Computed values

Compound, Symmetry, measured, Method, Volume [Å³/atom]
hexagonal ScAuGe (scandium gold germanide), "P6_3mc, #186", volume 18.34 Å³/atom (diffraction), DFT-LDA, 17.7
rhombohedral Pt3PO4F3, "R3, #146", -, vdW-DF-cx, 15.1